Crystal & Space group & Theory & Remark & top zone-centre optical mode [cm^-1] & experiment \\
\hline
CsRbClI & R3m & PET-OMAD-S (machine-learned potential) & without LO-TO splitting & 102 & - \\
Al4As3Sb & Cm & PET-OMAD-S (machine-learned potential) & without LO-TO splitting & 356 & - \\
ordered TaGe$_{0.5}$Sn$_{0.5}$ & P3m1 & PET-MAD-S 1.6 (machine-learned potential) & without LO-TO splitting & 227 & - \\
PtAgNiAl & Pmmm & EAM (force field) & doubtful: it relaxed to a cell whose proportions differ from the given one's by over 8%; without LO-TO splitting & 302 & - \\
ZnPbAl & P4mm & GGA-PBEsol & without LO-TO splitting & 222 & - \\
Cd$_4$S$_2$SeTe & Pm & PBE+D3(BJ) & without LO-TO splitting & 267 & - \\
HfMoCN & P-6 & MACE-MPA-0 (machine-learned potential) & without LO-TO splitting & 622 & - \\
cubic BaF2 & Fm-3m & GGA-PBEsol & without LO-TO splitting & 246 & highest zone-centre phonon = 240.9 cm⁻¹ (fluorite, single crystal, 300 K, Raman spectroscopy) \\